Simulation summary

Crystal	Space group	System	Theory	Calculated energy gap [eV]	observed
1T-TiSe2	-	-	PBE0	0.65	band gap 0.08 eV (1T, normal state (1x1x1), 300 K, ARPES)
orthorhombic ZnAs	-	on the r2SCAN structure	HSE06	0.90	band gap 0.9 eV (diffuse reflectance)
Sn2P2Se6	P21/c	-	HSE06, corrected for spin-orbit coupling	1.91	band gap 1.73 eV (single crystal)
zinc-blende BSb	-	on the r2SCAN structure	HSE06	1.23	-
tetragonal BaMn2As2	I4/mmm	on the r2SCAN structure	HLE17	1.00	band gap 0.86 eV (single crystal, infrared transmission)
Cs2ZnSn3Se8	P212121	-	SCAN	1.56	band gap 2.12 eV (orthorhombic)
orthorhombic Cs2CuCl4	Pnma	-	vdW-DF3-opt2	0.28	-
trigonal BiTeI	P3m1	on the r2SCAN+rVV10 structure	HSE06, changed by as much as spin-orbit coupling changes the semilocal one	0.56	band gap 0.36 eV (trigonal polar layered, optical spectroscopy)
CrBr3	R-3	-	r2SCAN+D4	2.04	optical gap 1.68 eV (4.2 K, optical absorption)
tetragonal LaCuOS	P4/nmm	on the r2SCAN structure	HSE06	2.89	band gap 3.1 eV (ZrCuSiAs type)
antifluorite Li2Te	Fm-3m	-	r2SCAN0	4.10	-
Ni3(BO3)2 kotoite	-	-	r2SCAN0	6.77	-